Simulation summary

In5Ga2P5As2 (R3m) (-0.75% biaxial strain in the (0001) plane) was studied in r2SCAN+D3(BJ)-ATM, where its calculated smallest direct gap equals 0.593 eV.
Rb2TlKH4 (No. 65) was studied in LDA, where its hole mass (harmonic mean over directions) equals 0.870 m_e.
Within PET-OMat-S (machine-learned potential), Mg2Zn2SeTe3 (No. 115) is found to have a volume of 30.3 Å³/atom.
Within PBEsol, K2Na2MgZn3P4 (No. 42) (uniaxial strain ∥ [100]: +3%, transverse dimensions constant) (remark: without LO-TO splitting) is found to have a highest zone-center phonon frequency of 336 cm-1.
SnC (No. 136) (-0.5% uniaxial deformation along [001]) was studied in PBEsol (remark: doubtful), where its static dielectric constant equals 13.1.
La3Y3InGa2Ge3 (No. 5) (ε_biax = -1.5% in the (001) plane) was studied in HSE06, where its volume equals 25.7 Å³/atom.
Ca2PtAuP2 (No. 187) (ε_biax = +1.5% in the (001) plane) was studied in HISS+SOC, where its volume equals 20.7 Å³/atom.
NbCoPtSi2 (No. 119) was studied in HSE06, where its bulk modulus equals 225 GPa.
Within PBEsol, HgZnSe2 (No. 156) is found to have a shear modulus (Hill average) of 18.55 GPa, a Young's modulus (Hill average) of 50.10 GPa, an elastic constant C11 of 77.06 GPa, an elastic constant C12 of 43.46 GPa, an elastic constant C13 of 39.67 GPa and an elastic constant C33 of 106.2 GPa.
ZnHg3S3Te (No. 31) was studied in PBEsol, where its volume equals 25.7 Å³/atom.
TeO2 (No. 41) was studied in r2SCAN+D3(BJ) (remark: doubtful), where its formation energy equals -0.76 eV/atom. Measurements on TeO2 (P41212) find a formation enthalpy of -77.3 kcal/mol, or -1.12 eV/atom (298 K).
Within rev-vdW-DF2, Te (No. 69) is found to have a volume of 31.0 Å³/atom. Measurements on Te (P3221) find a volume of 33.77 Å³/atom (diffraction).
Within PBEsol, LiCu3TiS4 (P-43m) is found to have a hole mass (harmonic mean over directions) of 0.714 m_e, a shear modulus (Hill average) of 28.09 GPa, a Young's modulus (Hill average) of 72.98 GPa, an elastic constant C11 of 110.1 GPa and an elastic constant C12 of 35.63 GPa.
Within HSE06, HfTaGe (No. 129) is found to have a calculated band gap of 0.00 eV.
Sr2FeO2F2 (No. 139) (-2.4% uniaxial deformation along [110]) was studied in r²SCAN, where its density of states within about 0.2 eV of the Fermi level equals 0.134 states/eV per atom, its spin polarisation near the Fermi level equals -60.06 %, its largest spin moment on one atom equals 3.292 μB and its energy relative to the unstrained cell equals 5.102 meV/atom.
Within PBEsol, Ta4CoSi (No. 97) (+0.8% uniaxial deformation along [110]) is found to have a lowest optical phonon at the zone centre (negative if imaginary) of 90.74 cm⁻¹.
Within LDA, In4AlAsN2Sb2 (Cm) is found to have a density of states within about 0.4 eV of the Fermi level of 0.157 states/eV per atom.
Within LDA, CsBaF3 (No. 161) is found to have a calculated band gap of 5.47 eV.
Within PET-OMat-S (machine-learned potential), MgPd3Ag2 (No. 164) (remark: without LO-TO splitting) is found to have a highest zone-center phonon frequency of 238 cm-1.
WV3N4 (No. 35) was studied in PBEsol, where its volume equals 8.8 Å³/atom.
MgCu2SiSe4 (No. 121) was studied in MACE-MPA-0 (machine-learned potential), where its lowest optical phonon at the zone centre (negative if imaginary) equals 60.63 cm⁻¹.
CaHgF4 (P4/mmm) was studied in PET-OMAD-S (machine-learned potential), where its shear modulus (Hill average) equals 13.70 GPa, its Young's modulus (Hill average) equals 39.06 GPa, its highest zone-centre vibration of the computed cell equals 367.4 cm⁻¹, its Poisson's ratio (Hill average) equals 0.426, its longitudinal speed of sound in a polycrystal equals 4.082 km/s and its transverse speed of sound in a polycrystal equals 1.465 km/s.
Within HSE06, InBi2Te (P-1) is found to have a calculated band gap of 0.00 eV.
LaNi3Cu2 (No. 65) was studied in HSE06, where its density of states within about 0.2 eV of the Fermi level equals 0.320 states/eV per atom.